PdCoFe2 (#123) was studied in GGA-PBE, where its N(E) within ~0.2 eV of E_F equals 0.665 states/eV per atom, its Fermi-surface average of v_F equals 3.588 10⁵ m/s, its spin polarisation in the vicinity of the Fermi level equals -58.95 % and its largest atomic spin magnetic moment equals 2.896 μ_B.
Pb2Mo (#180) was studied in r²SCAN, where its formation enthalpy equals 0.7 eV per atom.
Within HSE06@PBE, the Al2GaPAs2(11-20) surface (#156) (5.9 Å film) is found to have an IP of 5.8 eV.
A neutral missing titanium atom (site 1 of 2) in VTi2HfO8 (#6) (24-atom cell) was studied in r2SCAN+D3(BJ), where its total spin magnetic moment of the cell equals 2 μ_B and its largest atomic spin magnetic moment equals 0.644 μ_B.
A neutral missing bismuth atom in rocksalt BiY (32-atom cell) was studied in r2SCAN+SOC, where its N(E) within ~0.4 eV of E_F equals 0.234 states/eV per atom.
Within GGA-PBEsol, PdS2 (#61) (remark: doubtful: it includes the strain energy of another functional's geometry) is found to have a formation enthalpy of -0.3 eV per atom. In the lab, it shows a formation enthalpy of -81 kJ/mol (298 K, thermochemical tables).
the hcp Pd(0001) surface (18.5 Å film) was studied in PET-OMAD-S (machine-learned potential), where its γ_surf equals 1.5 J/m². As measured, Pd (fcc, Fm-3m) has a mean surface energy of 2.1 J/m².
Within GGA-PBE, the L11 CuNi(10-10) surface (#166) (5.8 Å film) (remark: doubtful) is found to have a net magnetic moment μ of 0.2 μ_B/atom.